First-principles data

Pr2MgSb4(110) [P-4m2, tetragonal] by r2SCAN+rVV10 -> work function 4.40 eV
LaPdSn [P63/mmc, hexagonal] by r²SCAN -> largest atomic moment 0.11 μB, magnetisation 0.07 T, size of the spin polarisation at Fermi level 27 %, lead of parallel spins over the best other order 5 meV per magnetic atom
BaLa2O4(311) [Fd-3m, cubic] by r²SCAN -> ionization potential 3.42 eV
MgCoAs2O7 [P1, triclinic] by r2SCAN+U -> bulk modulus 111 GPa
Ba23Sr8ScO32 [P4/mmm, tetragonal] by r2SCAN0 -> formation energy -2.77 eV per atom
DyGaO3 [Pnma] by r²SCAN (remark: 4f levels left out) -> theoretical band gap 4.70 eV
Lu16Cu15FeO48 [P1] by r2SCAN+U -> formation energy -2.29 eV per atom
ErRhP [Pnma] by r²SCAN -> bulk modulus 157 GPa
LuPtP [Pnma, orthorhombic] by r²SCAN (remark: with spin-orbit coupling) -> energy above competing phases 75 meV/atom
Ti3InB [Pm-3m, cubic] by r²SCAN -> bulk modulus 131 GPa
Zr2CuAl5 [P4/mmm, tetragonal] by r²SCAN -> formation energy -0.51 eV per atom
Gd2ZrO5 [C2/c] by r²SCAN -> volume 14.1 Å³ per atom
orthorhombic perovskite praseodymium indate by r²SCAN -> formation energy -2.75 eV per atom
Ni7InAs2 [I4/mmm, tetragonal] by r²SCAN -> volume 12.9 Å³ per atom
SrSiN2 [P21/c] by evGW0 -> theoretical band gap 4.81 eV [measured: optical gap = 4.2 eV (roughly, at an unstated temperature)]
Tl2PbSb(230) [Pbcm, orthorhombic] by r2SCAN+rVV10 (remark: perhaps lowered by a distortion) -> surface energy 0.43 J/m²